HfSnO<sub>4</sub> (No. 115)
functional: MACE-MPA-0 (machine-learned potential)
cell volume per atom: 11.5 Å3/atom

Ag (No. 12), (001) biaxial strain, ε = +1.2%
functional: DFT-LDA
cell volume per atom: 16.4 Å3/atom
experiment: unstrained Ag (Fm-3m): volume 16.87 Å³/atom (diffraction)